Computed values

With r2SCAN50, we obtain for HgAs2S4 (C2/m) a calculated band gap of 4.30 eV.

With r2SCAN, we obtain for CsHBrI (Pm, No. 6) a calculated band gap of 4.53 eV.

With r2SCAN, we obtain for the francium silver chloride Fr$_2$Ag$_3$Cl$_5$ (C2/m, No. 12) (using the Fr$_2$Na$_3$Cl$_5$ cell parameters) a calculated band gap of 2.52 eV.

Calculations on Zn$_6$S$_5$Se (P3m1, No. 156) with r2SCAN yield a calculated band gap of 2.17 eV.

With LAK, we obtain for TiPdAl intermetallic (P6$_3$/mmc, No. 194) a calculated band gap of 0.00 eV.

Calculations on the platinum gallium phosphide Pt$_5$GaP (P4/mmm, No. 123) (using the Pt$_5$SnP cell parameters) with WC yield a calculated band gap of 0.00 eV.

With HSE06, we obtain for Sc$_2$ZrIn intermetallic (P4/mmm, No. 123) (under biaxial strain of +2% in the (001) plane, other dimensions fixed) a calculated band gap of 0.00 eV.

With HSEsol, we obtain for B2 CoZr (Pm$\bar{3}$m, No. 221) (remark: not the ground state) a calculated band gap of 0.00 eV.

With GAM, we obtain for the palladium nickel germanide PdNi$_2$Ge$_4$ (R$\bar{3}$m, No. 166) (under biaxial strain of +4.5% in the (0001) plane, other dimensions fixed) a calculated band gap of 0.00 eV.

Calculations on GeS$_2$ (Pna2$_1$, No. 33) with HSE06 yield a calculated band gap of 3.50 eV. Measurements on GeS2 (amorphous) find an optical gap of 3.2 eV (298 K, approximate).

With r2SCANh, we obtain for Cd$_5$S$_3$SeTe (R3m, No. 160) a calculated band gap of 0.78 eV.

Calculations on the magnesium cadmium oxide Mg$_6$CdO$_7$ (Immm, No. 71) (using the Mg$_6$ZnO$_7$ cell parameters) with r2SCAN yield a calculated band gap of 3.51 eV.

With r2SCAN, we obtain for Ba2GeTe4 (P21/m) a calculated band gap of 0.86 eV.

With optB88-vdW, we obtain for Y2TeSe (P4mm) a calculated band gap of 0.00 eV.

With HSE12s, we obtain for SnSeS (I2$_1$2$_1$2$_1$, No. 24) a calculated band gap of 2.60 eV. Experimentally, SnSeS (alloy, P-3m1) has a band gap of 1.59 eV (nanostructure, diffuse reflectance).

Calculations on Sc$_3$GeSe$_2$ (Immm, No. 71) (uniaxial strain ∥ [100]: +3%, transverse dimensions constant) with HSE12 yield a calculated band gap of 0.00 eV.